First-principles data

r2SCAN+U run on yttrium manganese iron oxide (YMnFeO4) (space group P2/m, no. 10) finished: atomic volume = 12.8 Å³ per atom
DFT (PBE) run on beryllium aluminum sulfide (BeAl2S4) (space group Fd-3m, no. 227) finished: atomic volume = 16.7 Å³ per atom
DFT (r2SCAN) run on europium gallium aluminum sulfide (EuGaAlS4) (space group Ama2, no. 40) finished: atomic volume = 23.2 Å³ per atom
r2SCAN+U run on MnTcI3Br3 (space group P1) finished: atomic volume = 35.5 Å³ per atom
r2SCAN+D3 run on Mg(OH)2·H2O (space group C2) finished: atomic volume = 7.7 Å³ per atom
r2SCAN+rVV10 run on Sr3BiO3I3 (space group R-3) finished: atomic volume = 37.6 Å³ per atom
r2SCAN+rVV10 run on sodium lithium copper sulfide (Na2LiCuS2) (space group P-42m, no. 111) finished: atomic volume = 18.0 Å³ per atom
DFT (r2SCAN) run on RbCr(C2O4)2·2H2O (space group C2/m, no. 12) finished: atomic volume = 12.2 Å³ per atom [lab value: volume = 12.22 Å³/atom (293 K, diffraction)]
hybrid DFT (HSE06) run on Li3LuBi2 (space group P-3m1) finished: atomic volume = 22.0 Å³ per atom
r2SCAN+rVV10 run on LaGeI (space group P-3m1, no. 164) finished: atomic volume = 32.4 Å³ per atom
PBE+U run on tetragonal spinel NiCr2O4 finished: atomic volume = 10.7 Å³ per atom [lab value: volume = 10.07 Å³/atom (diffraction)]
DFT (r2SCAN) run on LiLu2NbO6 (space group Pmn21) finished: atomic volume = 12.8 Å³ per atom
DFT (r2SCAN) run on CeUNi2Al intermetallic (space group Cmmm, no. 65) finished: atomic volume = 18.7 Å³ per atom
DFT (PBE) run on barium strontium telluride (BaSrTe2) (space group P6_3/mmc, no. 194) finished: atomic volume = 40.8 Å³ per atom
r2SCAN+rVV10 run on TaSCl (space group P31m, no. 157) finished: atomic volume = 20.4 Å³ per atom
r2SCAN+U+rVV10 run on palladium chromium chloride (PdCrCl6) (space group C2, no. 5) finished: atomic volume = 22.7 Å³ per atom